half-Heusler ZrCoSb was studied in r²SCAN, corrected for spin-orbit coupling, where its E_f equals -0.8 eV per atom. α-Li3N was studied in vdW-DF-cx, where its E_f equals -0.4 eV per atom. In the lab, it shows a formation enthalpy of -164 kJ/mol, or -0.425 eV/atom. Within DFT (LDA), BiVO2(SeO3)2 (P21/c) is found to have an E_f of -1.6 eV per atom. Mg2Cu (Fddd) was studied in BEEF-vdW, with its ensemble's spread, where its E_f equals -0.1 eV per atom. As measured, it has a formation enthalpy of -28.8 kJ/mol, or -0.0995 eV/atom (298 K). farringtonite Mg3(PO4)2 (P21/c) was studied in vdW-DF2, where its E_f equals -2.8 eV per atom. In the lab, it shows a formation enthalpy of -3745.1 kJ/mol, or -2.9858 eV/atom (powder, 298.15 K, weighted average of calorimetric and third-law values, calorimetry and equilibrium data). NaMgF3 (Pnma) was studied in LAK, where its E_f equals -3.6 eV per atom. In the lab, NaMgF3 (Pnma) shows a formation enthalpy of -1702 kJ/mol, or -3.527 eV/atom (powder, 298 K, precipitation calorimetry). Within vdW-DF-cx, chalcopyrite ZnSnAs2 is found to have an E_f of -0.1 eV per atom. Measurements on ZnSnAs2 (I-42d) find a formation enthalpy of -58.6 kJ/mol. Within vdW-DF3-opt2, perovskite KMgF3 (Pm-3m) is found to have an E_f of -3.5 eV per atom. Within PET-MAD (a learned potential that was trained on r²SCAN), at its own relaxed structure and not DFT's, wurtzite GaN (P63mc) is found to have an E_f of -0.6 eV per atom. In the lab, it shows a formation enthalpy of -37.7 kcal/mol (standard heat of formation extracted from N2 equilibrium pressure curve, equilibrium N2 pressure). C15 LaRh2 (Fd-3m) was studied in r²SCAN0, where its E_f equals -0.9 eV per atom. Within SCAN, SrMgF4 (P21) is found to have an E_f of -4.0 eV per atom. Within PBE+D3, In6S7 (P21/m) is found to have an E_f of -0.6 eV per atom. Within r²SCAN+D4, LiEuPSe4 (Ama2) is found to have an E_f of -1.1 eV per atom. Cs2Hg3S4 (Ibam) was studied in vdW-DF-cx, where its E_f equals -0.7 eV per atom. MgCu2-type NdPt2 was studied in MACE-MPA-0 (a learned potential that was trained on PBE), at its own relaxed structure and not DFT's, where its E_f equals -1.1 eV per atom. When NdPt2 (Fd-3m) is measured, the formation enthalpy is -293.8 kJ/mol (powder, direct synthesis calorimetry). Within DFT-HSE06, GdNi (Cmcm) is found to have an E_f of -0.3 eV per atom. When it is measured, the formation enthalpy is -60 kJ/mol (298 K, high temperature calorimetry).